First-principles data

As measured, unstrained B2 Pr1 Ru3 (P6/mmm) has a volume of 13.32 Å³/atom (diffraction). Within SevenNet-0 (machine-learned potential), B2 Pr1 Ru3 [#191] (-1% (0001) biaxial strain) is found to have a mean atomic volume of 13.6 A^3/atom.

Ta7Fe6 [R-3m] was studied in EAM (force field), where its mean atomic volume equals 14.4 A^3/atom.

Mo<sub>3</sub>Ru<sub>5</sub> [Pmm2] (under biaxial strain of -1.5% in the (001) plane) was studied in PET-OMat-S (machine-learned potential), where its mean atomic volume equals 14.3 A^3/atom.

Al4Sb3As [Amm2] (-0.8% biaxial strain in the (001) plane) was studied in DFT (PBE), where its mean atomic volume equals 28.3 A^3/atom.

As measured, unstrained ThB6 (Pm-3m) has a volume of 9.94 Å³/atom (diffraction). ThB<sub>6</sub> [Pm-3m] (under biaxial strain of -0.8% in the (001) plane) was studied in MACE-MPA-0 (machine-learned potential), where its mean atomic volume equals 9.8 A^3/atom.

When unstrained HfSiO4 (I41/amd) is measured, the volume is 10.73 Å³/atom (diffraction). Within DFT (PBEsol), HfSiO<sub>4</sub> [F-43m] (under biaxial strain of -2.25% in the (001) plane) is found to have a mean atomic volume of 22.6 A^3/atom.

ordered MgS<sub>0.5</sub>Se<sub>0.5</sub> [P-4m2] was studied in DFT (LDA), where its mean atomic volume equals 24.1 A^3/atom.

When unstrained NaSbF6 (Fm-3m) is measured, the volume is 17.13 Å³/atom (diffraction). Within PET-OMAD-S+D3(BJ) (machine-learned potential), NaSbF6 [Fm-3m] (+1.6% uniaxial strain along [110]) is found to have a mean atomic volume of 18.3 A^3/atom.

Within rev-vdW-DF2, ZrPtS<sub>4</sub> [P2/m] is found to have a mean atomic volume of 20.3 A^3/atom.

La<sub>4</sub>Sb<sub>2</sub>O<sub>3</sub> [P-6m2] was studied in DFT (PBE), where its mean atomic volume equals 25.3 A^3/atom.

Pd4GeSi [Pmmn] (at 2 GPa) was studied in DFT (PBE), where its mean atomic volume equals 14.7 A^3/atom.

InGa<sub>2</sub>AlS<sub>6</sub> [R3] was studied in DFT (PBE), where its mean atomic volume equals 19.4 A^3/atom.

Measurements on Mo (Im-3m) find a volume of 15.57 Å³/atom (diffraction). body-centered cubic Mo was studied in PBE+D3(BJ)-ATM+SOC, where its mean atomic volume equals 15.4 A^3/atom.

HgZnGaSb<sub>2</sub> [P2/m] (at 4 GPa) was studied in DFT (PBE), where its mean atomic volume equals 24.3 A^3/atom.

MgEu [Pm-3m] was studied in DFT (PBE), where its mean atomic volume equals 32.0 A^3/atom.

As measured, KCdF3 (Pnma) has a volume of 16.13 Å³/atom (diffraction). Within DFT (PBEsol), cubic KCdF3 [Pm-3m] is found to have a mean atomic volume of 17.0 A^3/atom.